Relaxed structures from a DFT study of vanadium (V, which isn't a vacancy) on Sr's site in SrTiO3 (Pm-3m)

They can include metastable forms and reference structures, such as a clean host or a free molecule. Learned potentials proposed many of the starting structures, and made any amorphous part.

A periodic cell (O36Sr11Ti12V, charge +3), relaxed in r2SCAN with forces of up to 0.20 eV/Å left:
60
Lattice="3.9067 7.8133 3.9067 3.9067 3.9067 -7.8133 -3.9067 7.8133 -3.9067" pbc="T T T"
Ti 1.865 9.826 -9.833
Ti 1.919 13.617 -9.788
O 1.885 11.733 -9.713
Sr 3.839 11.72 -7.86
O 1.871 9.776 -7.828
O -1.836 9.885 -7.843
Sr 0.003 11.725 -7.82
O 2.097 13.691 -7.785
Sr 3.909 15.606 -7.807
O 2.406 3.839 -6.191
O 1.819 7.726 -5.994
O 3.905 9.549 -6.014
Ti 5.685 9.639 -5.974
O 0.018 13.595 -5.996
O 3.945 17.375 -5.967
O -1.698 7.836 -5.925
Ti 1.848 9.774 -5.936
O 2.057 11.71 -5.871
Ti 1.893 13.665 -5.885
Ti 5.793 13.755 -5.925
O 1.83 15.675 -5.883
Ti 2.033 5.894 -5.842
Ti -2.034 9.697 -5.786
O 0.02 9.862 -5.8
O 3.958 6.092 -5.703
O 5.66 11.686 -5.667
O 3.916 13.787 -5.649
V 6.693 11.477 -4.142
O 1.871 5.744 -3.981
Sr -0.019 11.671 -3.956
O 6.259 13.337 -3.977
O -1.673 5.802 -3.886
Sr -0.015 7.82 -3.886
Sr 3.876 7.818 -3.858
O 2.037 9.731 -3.928
O -1.996 9.826 -3.885
O 5.659 9.966 -3.924
Sr 3.624 11.719 -3.905
Sr 3.871 15.687 -3.94
Sr -0.014 3.886 -3.842
O 1.73 13.69 -3.839
O 3.961 13.462 -2.143
Ti 1.917 5.816 -1.955
O 2.091 7.827 -1.991
O 0.014 9.641 -2.034
Ti 1.892 9.736 -1.994
O -1.833 3.863 -1.885
O 1.891 3.929 -1.891
O -1.677 11.791 -1.884
O 1.73 11.788 -1.939
Ti 2.11 13.703 -1.914
O 0.063 5.952 -1.82
Ti 5.812 9.729 -1.848
O 3.923 9.98 -1.844
O 0.004 14.459 -1.16
Sr -0.045 3.828 -0.072
Sr 3.904 7.832 -0.008
O 1.827 9.702 0.033
O 2.192 5.936 0.059
O 3.939 9.676 1.773

A periodic cell (O36Sr11Ti12V, charge +1, atomic moments summing to 1.9 μB), relaxed in r2SCAN with forces of up to 0.11 eV/Å left:
60
Lattice="3.9067 7.8133 3.9067 3.9067 3.9067 -7.8133 -3.9067 7.8133 -3.9067" pbc="T T T"
O 1.534 11.705 -9.907
Ti 1.946 9.759 -9.755
O 2.385 5.74 -7.826
Sr -0.002 7.849 -7.809
Sr 3.929 7.895 -7.788
O -1.8 9.826 -7.846
O 1.825 9.82 -7.823
O 2.117 13.652 -7.823
Sr 0.012 11.735 -7.734
V 3.922 4.61 -7.111
O 2.363 3.897 -6.017
O 3.891 9.659 -5.951
O -0.011 13.568 -5.966
O -1.784 7.786 -5.94
O 1.801 7.797 -5.91
Ti -1.979 9.766 -5.87
O 2.048 11.72 -5.861
O 5.718 11.708 -5.9
O 1.815 15.611 -5.857
O 3.915 17.284 -5.949
Ti 1.879 5.929 -5.785
Ti 1.974 9.809 -5.829
Ti 5.903 9.832 -5.795
Ti 2.011 13.697 -5.785
O 3.907 6.004 -5.698
O -0.046 9.88 -5.678
O 3.942 13.779 -5.678
Sr -0.004 3.904 -3.869
O -1.791 5.783 -3.934
O 1.809 5.811 -3.926
Sr -0.042 7.818 -3.906
Sr 3.917 7.835 -3.865
O -2.374 9.624 -3.93
O 2.069 9.746 -3.919
O 5.736 9.677 -3.926
Sr 3.94 11.694 -3.92
Sr 0.035 11.764 -3.902
O 1.844 13.651 -3.917
O -0.054 9.589 -2.137
O 3.96 13.484 -2.133
O 2.09 7.816 -1.976
Ti 5.961 9.76 -1.964
O -1.825 11.699 -2.019
O 1.805 11.694 -1.985
O -1.798 3.887 -1.905
O 1.809 3.898 -1.907
Ti 1.981 5.888 -1.897
O -0.044 6.064 -1.856
Ti -1.871 9.848 -1.87
Ti 2.023 9.799 -1.944
O 3.933 9.943 -1.857
Ti 1.903 13.717 -1.897
O 0.004 13.755 -1.891
O 2.034 5.875 -0.008
Sr 0.042 7.817 0.043
Sr 3.933 7.794 -0.013
O 1.791 9.769 -0.024
Sr 0.054 11.727 0.005
O 3.909 9.667 1.635
Ti 2.045 9.749 1.95

A periodic cell (O36Sr11Ti12V, charge -1), relaxed in r2SCAN with forces of up to 0.23 eV/Å left:
60
Lattice="3.9067 7.8133 3.9067 3.9067 3.9067 -7.8133 -3.9067 7.8133 -3.9067" pbc="T T T"
Ti 1.916 9.78 -9.792
Ti 1.908 13.631 -9.794
O 1.888 11.722 -9.723
O 0.034 9.587 -9.548
Sr -0.009 7.802 -7.793
O 2.117 9.752 -7.789
Sr 0.018 11.692 -7.831
Sr 3.875 11.695 -7.817
O 1.764 13.654 -7.818
O 3.901 13.815 -6.07
O 2.212 3.923 -5.966
O 3.92 6.03 -6.022
O -0.012 9.885 -6.005
Ti 1.947 5.857 -5.867
O -1.734 7.798 -5.899
Ti 1.949 9.755 -5.864
O 2.069 11.724 -5.86
Ti 1.965 13.681 -5.895
O 1.837 15.656 -5.938
O 1.829 7.812 -5.839
Ti -1.963 9.73 -5.805
O 5.632 11.704 -5.829
O 3.911 9.627 -5.663
O -0.018 13.545 -5.729
V 6.759 12.003 -4.127
Sr -0.031 3.946 -3.912
O 2.086 5.789 -3.905
Sr -0.022 7.805 -3.901
Sr 3.87 7.768 -3.904
O -1.685 9.81 -3.868
O 1.791 9.772 -3.895
O 6.2 9.943 -3.924
Sr 0.015 11.729 -3.894
Sr 3.73 11.727 -3.904
O 2.096 13.707 -3.937
O 5.581 13.66 -3.905
O 3.964 9.907 -2.164
O 0.024 13.775 -2.162
O 0.014 5.996 -2.077
Ti 1.94 5.844 -1.961
O 2.086 7.807 -1.972
Ti 5.864 9.792 -1.974
O 1.861 11.717 -1.954
O -1.744 3.895 -1.938
O 1.748 3.869 -1.914
Ti 1.924 9.767 -1.942
O -1.828 11.743 -1.887
Ti 1.925 13.715 -1.928
O 3.923 13.513 -1.818
O 0.036 9.666 -1.734
O -0.003 1.555 -1.515
Sr 0.009 3.944 0
O 1.808 5.87 0.014
Sr 3.944 7.792 -0.046
O 2.233 9.731 0.004
O 5.652 9.797 0.017
Sr 0.003 11.759 -0.02
O 1.851 13.639 0.006
Ti 1.968 5.839 1.948
Ti 1.953 9.763 1.94

A periodic cell (O36Sr11Ti12V, charge -1, atomic moments summing to 3.6 μB), relaxed in r2SCAN with forces of up to 0.18 eV/Å left:
60
Lattice="3.9067 7.8133 3.9067 3.9067 3.9067 -7.8133 -3.9067 7.8133 -3.9067" pbc="T T T"
Ti 1.916 13.632 -9.798
O 1.998 11.739 -9.601
O 2.028 6.147 -7.824
Sr 0.026 7.792 -7.806
O 1.822 9.627 -7.84
O -1.818 9.97 -7.838
Sr 0.014 11.745 -7.841
O 2.021 13.836 -7.81
O 3.923 17.67 -6.15
O 3.922 9.772 -5.999
O 1.974 11.728 -6.007
Ti 1.97 5.859 -5.925
Ti 1.918 9.76 -5.89
Ti 1.953 13.661 -5.858
O 3.933 5.971 -5.764
Ti -1.974 9.758 -5.813
O 0.018 9.81 -5.79
O 3.916 13.653 -5.774
O 1.937 7.83 -5.695
O 1.992 15.654 -5.682
O 5.924 11.736 -5.526
O 1.874 5.672 -3.936
O -1.644 5.947 -3.907
Sr 0.01 7.847 -3.922
Sr 3.88 7.804 -3.907
O 5.741 9.602 -3.908
O -1.969 9.659 -3.909
O 2.046 9.919 -3.915
V 7.132 11.061 -3.919
Sr 0.015 11.69 -3.936
Sr 3.848 11.732 -3.904
O 1.814 13.541 -3.888
O 5.966 11.738 -2.278
O 3.92 5.88 -2.055
O 1.973 7.817 -2.137
O -1.872 11.756 -2.133
O 3.943 13.62 -2.102
O 2.051 15.656 -2.141
Ti -1.961 5.888 -2.011
Ti 1.956 5.856 -1.993
O 0.013 9.755 -2.005
Ti 5.824 9.745 -1.886
Ti 1.928 9.772 -1.95
Ti 1.962 13.714 -1.908
O 1.977 3.934 -1.779
O 0.03 5.868 -1.802
O 3.922 9.815 -1.842
O 1.915 11.723 -1.808
O 0.028 13.805 -1.654
Sr 0 3.911 -0.036
O 2.117 6.076 0.028
Sr -0.014 7.817 -0.023
Sr 3.932 7.825 0.045
O 1.893 9.557 0.024
Sr -0.008 11.671 -0.01
Sr 3.871 11.738 0.011
O 3.93 9.829 1.824
O 1.928 11.732 1.78
Ti 1.914 5.819 1.887
Ti 1.977 9.771 1.977

A periodic cell (O36Sr11Ti12V, atomic moments summing to 2.7 μB), relaxed in r2SCAN:
60
Lattice="3.9067 7.8133 3.9067 3.9067 3.9067 -7.8133 -3.9067 7.8133 -3.9067" pbc="T T T"
O 1.645 11.706 -9.855
O 2.262 5.786 -7.823
Sr 0.008 7.844 -7.819
O -1.803 9.809 -7.839
O 1.831 9.795 -7.817
O 2.11 13.661 -7.823
Sr 0.012 11.724 -7.748
V 3.914 4.581 -7.14
O 2.255 3.897 -5.965
O 3.896 9.651 -5.958
O -0.009 13.56 -5.975
O -1.777 7.79 -5.936
O 1.8 7.803 -5.892
O 2.061 11.719 -5.866
O 5.706 11.708 -5.901
O 1.811 15.61 -5.851
O 3.917 17.32 -5.948
Ti 1.891 5.905 -5.808
Ti -1.97 9.739 -5.848
Ti 1.974 9.795 -5.846
Ti 5.905 9.826 -5.803
Ti 2.001 13.699 -5.81
O 3.905 6.004 -5.707
O -0.03 9.889 -5.698
O 3.927 13.784 -5.697
Sr 0.004 3.896 -3.874
O -1.787 5.796 -3.929
O 1.81 5.824 -3.919
Sr -0.023 7.817 -3.904
Sr 3.917 7.827 -3.875
O -2.261 9.665 -3.926
O 5.726 9.685 -3.922
O 2.077 9.757 -3.916
Sr 0.029 11.749 -3.902
Sr 3.94 11.707 -3.912
O 1.833 13.65 -3.917
O -0.029 9.604 -2.123
O 3.935 13.501 -2.117
Ti -1.962 5.88 -1.964
O 2.094 7.817 -1.974
Ti 5.947 9.785 -1.964
O -1.823 11.704 -2.013
O 1.81 11.703 -1.977
O -1.803 3.887 -1.93
O 1.815 3.907 -1.922
Ti 1.975 5.862 -1.914
Ti -1.884 9.825 -1.902
Ti 2.008 9.784 -1.94
Ti 1.913 13.703 -1.912
O 0.005 13.766 -1.878
O -0.028 6.04 -1.845
O 3.926 9.925 -1.848
Sr 0.017 3.973 0.014
O 2.049 5.871 -0.007
Sr 0.035 7.822 0.027
Sr 3.929 7.801 -0.006
O 1.799 9.766 -0.021
Sr 0.041 11.726 0.002
O 3.912 9.669 1.682
Ti 2.033 9.757 1.976

A periodic cell (O36Sr11Ti12V, charge +2, atomic moments summing to 0.9 μB), relaxed in r2SCAN with forces of up to 0.32 eV/Å left:
60
Lattice="3.9067 7.8133 3.9067 3.9067 3.9067 -7.8133 -3.9067 7.8133 -3.9067" pbc="T T T"
Ti 1.872 9.824 -9.829
Ti 1.905 13.625 -9.795
O 1.892 11.735 -9.71
O 2.294 5.577 -7.86
O 1.853 9.783 -7.826
O -1.842 9.874 -7.839
Sr -0.015 11.726 -7.845
Sr 3.845 11.722 -7.848
O 2.103 13.696 -7.784
Sr 3.894 15.627 -7.812
O 2.328 3.864 -6.139
O 1.814 7.736 -5.979
O 3.898 9.551 -6.032
Ti 5.695 9.657 -5.959
O 0.017 13.582 -6.006
O 3.941 17.407 -5.983
Ti 2.002 5.866 -5.872
O -1.699 7.841 -5.92
Ti 1.857 9.769 -5.929
O 2.069 11.713 -5.865
Ti 1.894 13.671 -5.886
Ti 5.791 13.737 -5.903
O 1.825 15.67 -5.869
Ti -2.028 9.705 -5.797
O 0.022 9.876 -5.787
O 3.957 6.082 -5.694
O 5.672 11.696 -5.716
O 3.909 13.794 -5.65
V 6.792 11.456 -4.168
O 1.853 5.755 -3.971
O -1.674 5.811 -3.879
Sr -0.013 7.819 -3.895
Sr 3.871 7.825 -3.872
O 2.047 9.738 -3.924
O -1.997 9.823 -3.889
O 5.673 9.91 -3.921
Sr -0.015 11.678 -3.949
Sr 3.673 11.719 -3.909
Sr 3.866 15.694 -3.938
Sr -0.026 3.886 -3.835
O 1.724 13.694 -3.838
O 3.93 13.484 -2.125
Ti 1.913 5.815 -1.967
O 2.092 7.823 -1.984
O 0.015 9.637 -2.037
Ti 1.886 9.738 -1.988
O -1.838 3.871 -1.883
O 1.884 3.923 -1.897
Ti 5.804 9.754 -1.874
O -1.693 11.778 -1.902
O 1.733 11.782 -1.929
Ti 2.036 13.708 -1.913
O 0.059 5.957 -1.802
O 3.911 9.976 -1.836
O -0.007 14.324 -1.297
Sr -0.052 3.817 -0.06
O 2.186 5.917 0.047
Sr 3.886 7.821 0.004
O 1.826 9.72 0.03
O 3.938 9.659 1.793

A periodic cell (O36Sr11Ti12V, charge +3), relaxed in r2SCAN with forces of up to 0.22 eV/Å left:
60
Lattice="3.9067 7.8133 3.9067 3.9067 3.9067 -7.8133 -3.9067 7.8133 -3.9067" pbc="T T T"
O 2.004 7.835 -9.582
Ti 1.998 9.649 -9.572
O 0.043 9.697 -9.478
O 1.978 15.639 -9.509
O 1.923 13.416 -7.854
Sr 0.088 7.768 -7.775
Sr 3.895 7.768 -7.751
O 2.129 10.007 -7.775
Sr 0.012 11.72 -7.794
O 1.971 15.69 -6.17
O 1.985 7.872 -5.991
Ti 2.037 5.791 -5.879
O -0.055 9.691 -5.911
Ti 2 13.636 -5.927
O 3.921 13.681 -5.942
O 3.888 5.955 -5.832
Ti 2.013 9.735 -5.776
Ti -1.983 9.895 -5.787
O -0.004 13.671 -5.8
O -0.085 6.001 -5.738
O 1.965 11.751 -5.671
O 1.88 3.93 -5.622
O 4.01 9.781 -5.606
O -2.452 7.737 -5.276
Sr 0.035 11.705 -3.973
Sr -0.015 3.933 -3.898
O 1.982 6.025 -3.887
Sr 3.888 7.783 -3.903
Sr 0.043 7.856 -3.927
O 1.861 9.631 -3.901
O -1.898 10.061 -3.899
O 6.727 10.365 -3.888
Sr 4.028 11.701 -3.922
O 5.769 13.587 -3.894
O 2.056 13.962 -3.934
O 1.875 17.326 -3.882
O -2.426 7.74 -2.547
O 2.016 11.715 -2.171
O 0.023 13.558 -2.208
O 1.935 3.916 -2.134
O -0.067 6.011 -2.092
O 3.966 9.769 -2.13
Ti 1.993 13.544 -2.148
O -0.012 2.066 -1.97
Ti 1.986 5.916 -2.025
Ti -1.953 9.893 -1.974
O -0.053 9.647 -1.924
Ti 2.045 9.738 -1.943
O 2.01 7.816 -1.798
Ti 5.96 9.735 -1.818
O 1.812 5.693 0.006
Sr 0.083 7.848 0.016
Sr 3.928 7.806 -0.02
O 2.028 9.931 -0.045
Sr -0.002 11.55 -0.008
O 1.632 13.415 -0.005
V 0.609 14.836 0.007
O 1.97 7.822 1.735
Ti 2.036 5.902 1.822
Ti 2.034 9.698 2.004

A periodic cell (O36Sr11Ti12V, charge +2, atomic moments summing to 0.9 μB), relaxed in r2SCAN with forces of up to 0.37 eV/Å left:
60
Lattice="3.9067 7.8133 3.9067 3.9067 3.9067 -7.8133 -3.9067 7.8133 -3.9067" pbc="T T T"
O 1.422 11.714 -10.135
O 1.989 9.815 -7.914
Sr -0.008 11.639 -7.856
O 1.79 13.548 -7.912
V 4.012 4.587 -7.362
O 2.524 3.928 -6.316
O 3.897 6.044 -6.238
O 3.91 13.773 -6.081
O -0.037 9.875 -5.974
Ti 1.834 5.879 -5.886
O 1.764 7.762 -5.896
O 3.881 9.557 -5.873
Ti 1.996 9.741 -5.855
O 2.1 11.666 -5.904
O 5.64 11.655 -5.906
Ti 1.923 13.593 -5.868
O 1.768 15.57 -5.908
Ti -1.886 9.736 -5.848
O -0.01 13.432 -5.842
Ti 5.775 13.597 -5.817
O 3.899 17.234 -5.813
O 2.061 5.695 -4.017
Sr 3.909 7.757 -3.967
O 5.866 9.582 -3.975
O 1.886 9.716 -3.955
O 2.044 13.595 -3.981
O 5.576 13.713 -3.962
Sr 0.009 7.802 -3.921
O -1.766 9.682 -3.918
Sr 0.039 11.702 -3.931
Sr 3.899 11.68 -3.939
Sr 3.868 15.583 -3.934
O -0.036 6.048 -2.074
O 2.157 7.74 -2.054
O 3.963 9.951 -2.096
O -0.004 13.723 -2.108
O 2.148 15.545 -2.073
O -1.718 3.838 -2.001
O 1.684 3.806 -1.967
Ti -1.977 5.75 -2.011
Ti 1.958 5.847 -1.958
Ti 5.919 9.649 -2.03
O 1.779 11.614 -1.995
O -1.767 11.658 -2.01
Ti -1.801 9.829 -1.945
Ti 2.061 9.756 -1.935
O 3.911 13.37 -1.913
Ti 1.907 13.68 -1.929
O 0.023 9.489 -1.832
O -0.012 1.413 -1.263
Sr 0.004 4.012 -0.066
O 1.885 5.824 -0.064
O 5.712 9.786 -0.053
O 1.917 13.535 -0.067
Sr 0.032 7.74 0.013
Sr 3.932 7.748 -0.007
O 2.215 9.673 0.012
Sr 0.039 11.713 -0.046
Sr 3.892 11.7 -0.015
Ti 2.007 5.883 1.978

A periodic cell (O36Sr11Ti12V, charge +2, atomic moments summing to 0.9 μB), relaxed in r2SCAN with forces of up to 0.42 eV/Å left:
60
Lattice="3.9067 7.8133 3.9067 3.9067 3.9067 -7.8133 -3.9067 7.8133 -3.9067" pbc="T T T"
O 1.869 7.897 -9.681
O 2.011 15.662 -9.637
O 1.766 9.989 -7.873
Sr -0.001 11.775 -7.883
O 2.082 13.508 -7.854
O 2.032 5.846 -7.829
Sr 0.073 7.801 -7.847
O -1.765 9.628 -7.812
O 3.915 17.881 -6.416
O 3.93 9.816 -6.071
O 2.021 7.861 -5.998
Ti 2.03 13.666 -5.962
O 2.08 15.679 -6.012
Ti 2.059 5.825 -5.922
Ti -1.901 9.847 -5.893
O 3.938 5.903 -5.764
O 0.008 9.688 -5.756
Ti 2.002 9.764 -5.832
O 3.919 13.658 -5.781
O 1.87 3.951 -5.726
O 1.94 11.752 -5.722
O -2.194 7.862 -5.35
Sr 0.139 7.831 -3.95
Sr 3.947 7.81 -3.959
Sr 0.054 11.704 -3.97
Sr 3.971 11.74 -3.976
Sr 0.062 3.92 -3.93
O -1.775 5.762 -3.919
O 1.883 5.991 -3.902
V -3.102 7.062 -3.923
O 2.114 9.673 -3.928
O 5.557 9.845 -3.926
O -1.957 10.095 -3.915
O 1.808 13.901 -3.883
O -1.98 7.815 -2.416
O 0.024 2.109 -2.115
O 2.046 3.939 -2.103
O 3.952 5.934 -2.1
Ti -1.916 9.796 -2.082
O 0.03 9.752 -2.066
Ti 5.817 9.783 -2.066
O 1.981 11.746 -2.129
Ti 2.056 13.58 -2.105
O 3.886 13.813 -2.081
Ti 2.079 5.89 -1.984
Ti 1.979 9.736 -1.934
Ti -1.776 5.816 -1.838
O 0.046 5.86 -1.759
O 1.971 7.828 -1.845
O 3.931 9.758 -1.811
O 0.053 13.766 -1.507
Sr 0.058 3.893 0.018
O 2.222 5.778 0.041
Sr 0.09 7.846 0.021
Sr 3.927 7.872 0.002
O 1.886 9.898 -0.023
Sr 0.033 11.64 -0.017
O 1.984 7.854 1.815
Ti 1.988 5.871 1.955
Ti 2.064 9.718 1.984

A periodic cell (O36Sr11Ti12V, charge +1, atomic moments summing to 1.9 μB), relaxed in r2SCAN with forces of up to 0.14 eV/Å left:
60
Lattice="3.9067 7.8133 3.9067 3.9067 3.9067 -7.8133 -3.9067 7.8133 -3.9067" pbc="T T T"
Ti 1.907 9.816 -9.81
Ti 1.909 13.642 -9.802
O 1.869 11.724 -9.708
Sr -0.011 11.698 -7.871
Sr 3.882 7.772 -7.826
O 2.028 9.742 -7.817
O 2.009 13.712 -7.812
Sr 3.875 15.666 -7.832
O 2.4 3.909 -6.167
Ti 1.937 5.845 -5.886
O -1.607 7.827 -5.905
O 1.816 7.779 -5.884
O 3.948 9.568 -5.87
Ti 1.904 9.755 -5.92
O 0.039 9.943 -5.924
O 2.142 11.736 -5.886
O 0.019 13.511 -5.922
Ti 1.904 13.659 -5.907
O 1.797 15.681 -5.903
O 3.987 6.115 -5.833
Ti -1.999 9.679 -5.808
O 5.643 11.726 -5.763
O 3.932 13.878 -5.845
O 3.972 17.349 -5.799
V 6.954 11.715 -4.274
O 1.977 5.724 -3.955
Sr 0.003 11.683 -3.971
O 1.899 2.045 -3.915
O -1.816 5.835 -3.888
Sr -0.007 7.805 -3.896
Sr 3.885 7.803 -3.914
O -1.802 9.789 -3.894
O 1.96 9.79 -3.93
O 5.95 9.874 -3.935
Sr 3.78 11.741 -3.915
O 5.959 13.573 -3.94
O 1.873 13.708 -3.894
Sr 3.895 15.625 -3.914
Ti 1.918 5.8 -1.979
O 2.159 7.825 -2.018
Ti 1.914 9.743 -2
Ti 5.834 9.772 -1.959
O 3.956 10.024 -2.006
O -1.676 11.766 -1.962
O 1.741 11.783 -1.953
O 3.973 13.452 -2.004
O -1.695 3.87 -1.948
O 1.762 3.882 -1.896
O 0.066 6.033 -1.935
O 0.063 9.608 -1.909
Ti 1.888 13.722 -1.923
O 0.023 14.161 -1.709
O 2.071 5.917 0.008
Sr -0.021 7.806 -0.025
Sr 3.903 7.812 -0.029
O 2.061 9.736 0.012
Sr 3.873 11.744 -0.027
Ti 1.896 5.791 1.893
Ti 1.895 9.839 1.89
O 3.931 9.317 2.172

A periodic cell (O36Sr11Ti12V, charge -1), relaxed in r2SCAN with forces of up to 0.20 eV/Å left:
60
Lattice="3.9067 7.8133 3.9067 3.9067 3.9067 -7.8133 -3.9067 7.8133 -3.9067" pbc="T T T"
O 1.849 11.712 -9.73
Sr 0.021 11.709 -7.859
Sr 0.035 7.808 -7.82
O 2.007 9.754 -7.814
O 1.962 13.683 -7.82
O 2.371 3.916 -6.088
Ti 1.974 5.836 -5.873
O 3.964 6.126 -5.858
O -1.61 7.808 -5.906
O 1.786 7.782 -5.869
O 3.912 9.543 -5.876
Ti 1.97 9.763 -5.882
O 0.018 9.947 -5.932
O 2.141 11.724 -5.879
O 5.51 11.713 -5.905
O 0.011 13.483 -5.912
Ti 1.968 13.691 -5.883
O 3.899 13.895 -5.879
O 1.764 15.664 -5.912
Ti -1.94 9.733 -5.819
O 3.945 17.324 -5.801
V 6.864 11.774 -4.428
Sr -0.017 3.939 -3.894
O 1.981 5.73 -3.941
O -1.865 5.809 -3.891
Sr 0.023 7.817 -3.883
Sr 3.906 7.824 -3.917
O -1.791 9.798 -3.897
O 1.939 9.775 -3.93
O 5.867 9.842 -3.916
Sr 0.032 11.703 -3.95
Sr 3.782 11.746 -3.889
O 5.801 13.601 -3.905
O 1.901 13.708 -3.91
Ti 1.963 5.849 -1.952
Ti -1.977 5.886 -1.983
O 2.168 7.813 -2.017
Ti -1.969 9.761 -1.981
Ti 5.886 9.793 -1.979
O 3.937 10.029 -1.999
O 1.729 11.755 -1.98
O 3.936 13.433 -1.953
O -1.676 3.879 -1.918
O 1.739 3.869 -1.918
O 0.052 6.049 -1.94
O 0.051 9.583 -1.902
Ti 1.954 9.79 -1.948
O -1.682 11.742 -1.948
Ti 1.955 13.747 -1.905
O 0.008 14.087 -1.801
Sr 3.951 7.825 -0.063
Sr 0.019 3.904 0
O 2.056 5.868 -0.021
Sr -0.025 7.822 -0.033
O 2.076 9.756 -0.016
O 5.779 9.838 -0.007
Sr 0.029 11.732 -0.002
Ti 1.977 5.857 1.943
Ti 1.962 9.76 1.943
O 3.931 9.303 2.152

A periodic cell (O36Sr11Ti12V, charge +2, atomic moments summing to 0.9 μB), relaxed in r2SCAN with forces of up to 0.44 eV/Å left:
60
Lattice="3.9067 7.8133 3.9067 3.9067 3.9067 -7.8133 -3.9067 7.8133 -3.9067" pbc="T T T"
O 1.976 7.843 -9.597
Ti 2.003 9.685 -9.626
O 0.034 9.751 -9.499
O 1.972 15.634 -9.517
O 1.909 13.419 -7.852
Sr 0.086 7.788 -7.792
Sr 3.913 7.773 -7.769
O 2.123 10.002 -7.788
Sr 0.016 11.709 -7.79
O 1.975 15.676 -6.156
O 1.987 7.865 -6.005
Ti 2.028 5.796 -5.876
O 3.883 5.94 -5.851
O -0.054 9.685 -5.927
Ti 2.006 13.643 -5.916
O 3.917 13.677 -5.949
Ti 2.017 9.734 -5.784
Ti -1.973 9.839 -5.784
O 0.005 13.671 -5.787
O -0.059 5.975 -5.747
O 1.959 11.745 -5.669
O 1.876 3.927 -5.632
O 3.985 9.785 -5.608
O -2.331 7.754 -5.315
Sr 0.037 11.711 -3.955
Sr -0.011 3.927 -3.89
O 2.001 6.02 -3.886
Sr 0.015 7.837 -3.92
Sr 3.895 7.776 -3.909
O 1.844 9.626 -3.903
O -1.886 10.072 -3.9
O 6.626 10.265 -3.893
Sr 4.01 11.711 -3.914
O 5.761 13.585 -3.899
O 2.068 13.954 -3.92
O 1.863 17.339 -3.892
O -2.292 7.761 -2.499
O 3.957 9.769 -2.151
O 0.017 13.592 -2.212
O 1.946 3.905 -2.131
O -0.04 5.961 -2.082
O 1.996 11.725 -2.149
Ti 1.998 13.595 -2.086
O -0.019 2.067 -1.954
Ti 1.991 5.891 -2.006
Ti -1.958 9.837 -1.983
O -0.047 9.656 -1.914
Ti 2.029 9.742 -1.95
O 2.008 7.811 -1.801
Ti 5.953 9.739 -1.85
O 1.816 5.699 0.016
Sr 0.086 7.841 0.015
Sr 3.926 7.801 -0.007
O 2.04 9.925 -0.046
Sr 0.009 11.575 -0.016
O 1.635 13.455 -0.004
V 0.509 14.924 0.026
O 1.958 7.822 1.746
Ti 2.043 5.879 1.861
Ti 2.032 9.701 1.998

A periodic cell (O36Sr11Ti12V, charge +1, atomic moments summing to 1.9 μB), relaxed in r2SCAN with forces of up to 0.17 eV/Å left:
60
Lattice="3.9067 7.8133 3.9067 3.9067 3.9067 -7.8133 -3.9067 7.8133 -3.9067" pbc="T T T"
Ti 1.879 9.814 -9.823
Ti 1.881 13.634 -9.796
O 1.893 11.727 -9.711
Sr -0.024 11.726 -7.85
O 2.261 5.647 -7.838
Sr 3.861 7.754 -7.843
O 1.866 9.78 -7.815
O -1.838 9.858 -7.833
Sr 3.855 11.718 -7.838
O 2.113 13.698 -7.782
Sr 3.876 15.639 -7.822
O 2.273 3.882 -6.076
O 3.931 9.61 -5.991
O 0.016 13.575 -6.002
O 3.94 17.427 -5.972
Ti 1.92 5.862 -5.873
O -1.725 7.837 -5.905
O 1.849 7.765 -5.946
Ti 5.786 9.692 -5.929
Ti 1.889 9.77 -5.917
O 2.077 11.72 -5.854
Ti 1.899 13.666 -5.891
Ti 5.793 13.722 -5.892
O 1.828 15.659 -5.861
Ti -2.031 9.718 -5.814
O 0.028 9.868 -5.782
O 3.962 6.058 -5.689
O 5.736 11.717 -5.749
O 3.909 13.796 -5.655
V 6.872 11.522 -4.103
Sr -0.018 11.676 -3.957
O -1.71 5.826 -3.882
O 1.851 5.767 -3.949
Sr -0.029 7.812 -3.912
Sr 3.869 7.829 -3.889
O -2.007 9.802 -3.894
O 2.058 9.753 -3.916
O 5.74 9.862 -3.903
Sr 3.744 11.727 -3.902
Sr 3.857 15.677 -3.917
O 1.733 13.684 -3.849
O 3.948 13.518 -2.11
Ti 1.911 5.825 -1.971
O 2.095 7.817 -1.975
O 0.018 9.638 -2.049
Ti 1.879 9.747 -1.99
O -1.83 3.878 -1.886
O 1.879 3.914 -1.905
Ti 5.798 9.754 -1.895
O -1.73 11.757 -1.931
O 1.757 11.765 -1.933
Ti 1.877 13.72 -1.918
O 0.048 5.956 -1.814
O 3.912 9.956 -1.837
O -0.01 14.097 -1.525
O 2.154 5.9 0.028
Sr 3.872 7.816 0.007
O 1.826 9.73 0.027
Sr 3.859 11.713 0.042
O 3.934 9.655 1.807
